DFT results

PBEsol gives the (001) surface of GeSiN2O [P21] (19.2 Å film) an ionization potential of 6.54 eV.
revPBE predicts that a film, in (110) orientation, of aluminum nitride (with a thickness of about 11 Å) has an ionization potential of 5.44 eV.
PBE predicts that tetragonal thallium gallium diselenide(100) surface [I4/mcm, no. 140] (15.6-Å-thick slab) has an ionization potential of 5.39 eV.
r2SCAN+D3(BJ)-ATM gives a 2D slab of H₂Al₂S₃O (remark: doubtful) an ionization potential of 5.10 eV.
HSE06@PBE gives a sheet of InGaSSe [R3m] (1 layer) (remark: doubtful) an ionization potential of 6.89 eV.
PBEsol gives tetragonal GeSc₂Te₄(100) surface [I4̄m2, no. 119] (8.9-Å-thick slab) an ionization potential of 4.85 eV.
PBE predicts that monoclinic InAl₂AsBi₂(010) surface [Cm, no. 8] (8.9-Å-thick slab) has an ionization potential of 4.46 eV.
PBE+D3(BJ) predicts that a 2D slab of monoclinic SnPtS₄ [P2/m, no. 10] (2-layer stack) has an ionization potential of 6.08 eV.
HSE06@PBE gives a neutral missing S atom (site 2 of 4) in a sheet of W₂MoS₄Se₂ (supercell size: 27 atoms) (remark: doubtful) an ionization potential of 6.01 eV.
r2SCAN+D3(BJ) predicts that a 2D slab of monoclinic Hf₃SSe₅ [Cm, no. 8] (2-layer stack) has an ionization potential of 5.93 eV.
r2SCAN predicts that the (100) surface of Ge3Si2C [Imm2] (3.6 Å film) has an ionization potential of 5.21 eV.
PBE gives the (11-20) surface of Al2CO [P-6m2] (5.2 Å film) an ionization potential of 4.76 eV.
PBEsol predicts that rhombohedral KNaF₂(112̄0) surface [R3̄m, no. 166] (7.0-Å-thick slab) has an ionization potential of 5.91 eV.
r2SCAN gives trigonal Cd₂HgS₂Te(112̄0) surface [P3m1, no. 156] (6.4-Å-thick slab) an ionization potential of 5.66 eV.
LDA gives a 2D slab of 3R-molybdenum disulfide [R3m, no. 160] (2-layer stack) (remark: doubtful) an ionization potential of 5.56 eV. As measured, MoS2 (2H monolayer, P63/mmc) has an ionisation energy of 6.02 eV (monolayer, UPS).
PBEsol gives a 2D slab of As₂Sb₂SeTe₅ (remark: doubtful) an ionization potential of 4.77 eV.
HSEsol predicts that monoclinic Sn₂Sb₂Te₅(010) surface [Cm, no. 8] (6.2-Å-thick slab) has an ionization potential of 4.59 eV.
HSE06@PBE predicts that the (11-20) surface of Cs2PdC2 [P-3m1] (8.6 Å film) has an ionization potential of 3.34 eV.
rev-vdW-DF2 gives orthorhombic GeSi₃(010) surface [Imm2, no. 44] (H-passivated thin film, t = 19.2 Å) an ionization potential of 4.51 eV.
PBEsol gives germanium-IV(110) surface (H-passivated thin film, t = 4.9 Å) an ionization potential of 4.83 eV.
PBE+D3(BJ) predicts that a sheet of HfZrSe4 [C2/m] (1 layer) has an ionization potential of 5.49 eV.
PBEsol predicts that monoclinic lanthanum yttrium oxide(010) surface [P2₁/m, no. 11] (5.6-Å-thick slab) has an ionization potential of 3.87 eV.
TPSS gives cubic potassium fluoride(001) surface [Fm3̄m, no. 225] (13.5-Å-thick slab) an ionization potential of 5.99 eV. Experimentally, KF (Fm-3m) has an ionisation energy of 10.44 eV (photoelectric threshold).
PBE gives a sheet of TiSn3S7Se an ionization potential of 6.47 eV.